DFT results

[GGA-PBE] Sn6SiO8 (space group P6_3mc), +1% [0001] uniaxial strain: lattice constant a = 7.392 angstrom, lattice parameter c = 12.18 angstrom, density = 5.004 g/cc, ⟨dNN⟩ = 1.959 angstrom, shortest bond length from Sn to its first coordination sphere = 2.093 angstrom, distance from Sn to its farthest first-shell neighbor = 2.115 angstrom [experiment: unstrained Sn6SiO8 (P63mc): a = 7.374, c = 11.96 Å (diffraction)]
[GGA-PBE] cubic KNbO3, -0.8% [111] uniaxial strain: lattice constant a = 4.014 angstrom, density = 4.622 g/cc, ⟨dNN⟩ = 2.171 angstrom, shortest bond length from O to its first coordination sphere = 2.007 angstrom, distance from O to its farthest first-shell neighbor = 2.007 angstrom, ⟨ε⊥⟩ = 0.220 % [experiment: unstrained KNbO3 (cubic perovskite, Pm-3m): a = 4.018 Å, density = 4.634 g/cm³ (calculated from crystal structure)]
[GGA-PBEsol] calcite-type GaBO3, +3% biaxial strain parallel to (0001): lattice constant a = 4.728 angstrom, lattice parameter c = 13.86 angstrom, density = 4.774 g/cc, ⟨dNN⟩ = 1.523 angstrom, shortest bond length from O to its first coordination sphere = 1.396 angstrom, distance from O to its farthest first-shell neighbor = 1.396 angstrom [experiment: unstrained GaBO3 (R-3c): a = 4.571, c = 14.192 Å (single crystal, 293 K, single-crystal X-ray diffraction)]
[GGA-PBE] scandium aluminum nitride (Sc5AlN6) (space group C2/m), +0.8% biaxial strain parallel to (001): lattice constant a = 16.44 angstrom, lattice constant b = 3.169 angstrom, lattice parameter c = 5.444 angstrom, density = 4.173 g/cc, ⟨dNN⟩ = 2.200 angstrom, shortest bond length from Sc to its first coordination sphere = 2.207 angstrom
[GGA-PBEsol] Sn3GeSi8 (space group Cm), +1% [010] uniaxial strain: lattice constant a = 14.97 angstrom, lattice constant b = 4.071 angstrom, lattice parameter c = 9.656 angstrom, density = 3.836 g/cc, ⟨dNN⟩ = 2.423 angstrom, shortest bond length from Sn to its first coordination sphere = 2.545 angstrom
[GGA-PBEsol] lead hafnium titanium oxide (Pb2HfTiO6) (space group P4mm), -1% biaxial strain parallel to (001): lattice constant a = 5.567 angstrom, lattice parameter c = 4.254 angstrom, density = 9.278 g/cc, ⟨dNN⟩ = 2.032 angstrom, shortest bond length from Ti to its first coordination sphere = 1.759 angstrom, distance from Ti to its farthest first-shell neighbor = 1.948 angstrom
[GGA-PBE] intermetallic ErCo2Cd3 (space group Cmcm): lattice constant a = 9.247 angstrom, lattice constant b = 9.301 angstrom, lattice parameter c = 5.287 angstrom
[GGA-PBEsol] lanthanum titanium oxide (La4Ti3O12) (space group R-3): lattice constant a = 5.532 angstrom, lattice parameter c = 25.94 angstrom, density = 6.458 g/cc, ⟨dNN⟩ = 2.015 angstrom [experiment: a = 5.551, c = 26.178 Å (12R)]